DFT results

SnGeSi4 (P3m1), +1.5% axial strain along [1-100] at fixed cross-section
functional: PBE
remark: without LO-TO splitting
top optical phonon: 454 cm⁻¹

MoSSe (P63mc), +1.6% biaxial strain in the (0001) plane
functional: rev-vdW-DF2
remark: without LO-TO splitting
top optical phonon: 421 cm⁻¹
expt.: MoSSe (Janus 2H-type monolayer, P3m1): highest zone-centre phonon = 441 cm⁻¹ (monolayer, 298 K, Raman)

MnTe (P63/mmc)
functional: PET-OMat-S (machine-learned potential)
remark: not the ground state; without LO-TO splitting
top optical phonon: 154 cm⁻¹
expt.: MnTe (F-43m): highest zone-centre phonon = 190 cm⁻¹ (film, 17 K, Raman scattering)

Pb3HfZr2O9 (Cmmm)
functional: SevenNet-l3i5 (machine-learned potential)
remark: without LO-TO splitting
top optical phonon: 757 cm⁻¹

PbCdSeTe (R3m)
functional: PET-OMat-S (machine-learned potential)
remark: without LO-TO splitting
top optical phonon: 125 cm⁻¹

cubic LaAlO3 (Pm-3m)
functional: PBE
remark: without LO-TO splitting
top optical phonon: 654 cm⁻¹

ScMg2Se3F (P-6m2), +1.5% biaxial strain in the (0001) plane
functional: PBEsol
remark: without LO-TO splitting
top optical phonon: 338 cm⁻¹

LaCuOS (P4/nmm), (001) plane strained biaxially by +2%, remaining dimensions unchanged
functional: PBEsol
remark: without LO-TO splitting
top optical phonon: 445 cm⁻¹

BaCd2Sb2 (P-3m1), cell parameters taken from BaCd2As2
functional: PBEsol
remark: without LO-TO splitting
top optical phonon: 181 cm⁻¹

BiSb6 (C2/m)
functional: MACE-MPA-0 (machine-learned potential)
remark: without LO-TO splitting
top optical phonon: 124 cm⁻¹

AgAu2 (Immm), (001) plane strained biaxially by -3%
functional: EAM (force field)
remark: without LO-TO splitting
top optical phonon: 146 cm⁻¹

K2PdC2 (P-3m1), +2.4% uniaxial strain along [0001]
functional: PET-MAD-S 1.6 (machine-learned potential)
remark: without LO-TO splitting
top optical phonon: 1773 cm⁻¹
expt.: unstrained K2PdC2 (P-3m1): highest zone-centre phonon = 1850 cm⁻¹ (powder, Raman)